First-principles data

Crystal  Symmetry  System  Functional  Volume per atom [Å³ per atom]  observed
tetragonal Pt2Ag2AlAs  P4mm  ε_biax = +0.5% in the (100) plane  GGA-PBEsol  16.9  -
rutile SnO2  -  -  PET-MAD-S 1.6 (machine-learned potential)  12.1  volume = 11.91 Å³/atom (diffraction)
3C-SiC  -  -  non-SCC DFTB (tight binding)  10.5  volume = 10.35 Å³/atom (diffraction)
CuAl2  P-3m1  -  DFT-LDA  13.9  CuAl2 (I4/mcm): volume = 14.96 Å³/atom (diffraction)
tetragonal YSc4GaN6  P4mm  +2% uniaxial deformation along [001]  GGA-PBEsol  11.7  -
RbNbF3  Pm-3m  at 8 GPa  PET-MAD-S 1.6 (machine-learned potential)  14.6  -
4H-PbI2  P63mc  -  rev-vdW-DF2  42.8  volume = 41.84 Å³/atom (diffraction)
trigonal Lu2O3  P-3m1  -  DFT-LDA  11.8  Lu2O3 (I213): volume = 13.94 Å³/atom (diffraction)